{"formula": "Zn₄SeTe₃", "sg": "No. 121", "xc": "DFT-LDA", "E_form [eV atom⁻¹]": -0.45}
{"formula": "RuRh₂", "sg": "No. 71", "xc": "SCAN+rVV10", "E_form [eV atom⁻¹]": 0.01}
{"formula": "Be₂CuGaS₄", "sg": "No. 121", "xc": "GGA-PBEsol", "E_form [eV atom⁻¹]": -0.84}
{"formula": "B₅P₂AsBi₂", "sg": "No. 5", "xc": "r2SCAN+SOC", "E_form [eV atom⁻¹]": 0.21}
{"formula": "MoPt3", "sg": "Pmmm", "xc": "r2SCAN+rVV10", "E_form [eV atom⁻¹]": -0.28}
{"formula": "strontium orthoplumbate", "sg": "No. 11", "expt.": "Sr2PbO4 (Pbam): formation enthalpy -1565 kJ/mol (powder, 298.15 K, isoperibol solution calorimetry in 6M HCl)", "xc": "r2SCAN+rVV10", "E_form [eV atom⁻¹]": -2.11}
{"formula": "LiHfIrGe", "sg": "No. 216", "xc": "DFT-LDA", "E_form [eV atom⁻¹]": -0.81}
{"formula": "Hg₂SeTe", "sg": "No. 122", "xc": "GGA-PBEsol", "E_form [eV atom⁻¹]": -0.17}
{"formula": "TaNi2Cu", "sg": "P4/mmm", "xc": "GGA-PBEsol", "E_form [eV atom⁻¹]": -0.12}
{"formula": "Ca₃Mg₂Al", "sg": "No. 123", "xc": "optB88-vdW", "remark": "doubtful: it includes the strain energy of another functional's geometry", "E_form [eV atom⁻¹]": -0.18}
{"formula": "Ba2Se3", "sg": "Cmc21", "xc": "GGA-PBEsol", "E_form [eV atom⁻¹]": -1.61}
{"formula": "MoRu₃Si₂", "sg": "No. 123", "xc": "SG4", "E_form [eV atom⁻¹]": -0.55}
{"formula": "Mg₂HfO₄", "sg": "No. 74", "xc": "GGA-PBEsol", "E_form [eV atom⁻¹]": -3.04}
{"formula": "Ag₂HgSnS₂Se₂", "sg": "No. 42", "xc": "GGA-PBEsol", "E_form [eV atom⁻¹]": -0.22}
{"formula": "half-Heusler HfCoBi", "xc": "r²SCAN", "E_form [eV atom⁻¹]": -0.33}
{"formula": "MnPb4", "sg": "Im-3m", "xc": "MACE-MPA-0 (machine-learned potential)", "E_form [eV atom⁻¹]": 0.28}
{"formula": "Ti₂CAs", "sg": "No. 160", "xc": "mBEEF", "E_form [eV atom⁻¹]": -0.92}
{"formula": "dicobalt nitride", "sg": "No. 58", "xc": "BLYP", "remark": "doubtful: it includes the strain energy of another functional's geometry", "E_form [eV atom⁻¹]": 0.23}
{"formula": "MgHgTe₂", "sg": "No. 156", "xc": "r²SCAN", "E_form [eV atom⁻¹]": -0.62}
{"formula": "Mg2Zn5O7", "sg": "R3m", "xc": "GGA-PBEsol", "E_form [eV atom⁻¹]": -1.80}
{"formula": "AuIn₂", "sg": "No. 140", "expt.": "AuIn2 (Fm-3m): formation enthalpy -18 kcal/mol (298.15 K)", "xc": "PET-OMat-S (machine-learned potential)", "remark": "doubtful: it relaxed to a cell whose proportions differ from the given one's by over 8%", "E_form [eV atom⁻¹]": -0.17}
{"formula": "Ru₃CuAl₄", "sg": "No. 47", "xc": "r²SCAN", "E_form [eV atom⁻¹]": -0.70}
{"formula": "MnCo₂Ni₂", "sg": "No. 12", "xc": "HSE", "remark": "doubtful", "E_form [eV atom⁻¹]": -0.21}
{"formula": "Cs2CdO2", "sg": "I4/mmm", "xc": "GGA-PBEsol", "E_form [eV atom⁻¹]": -1.12}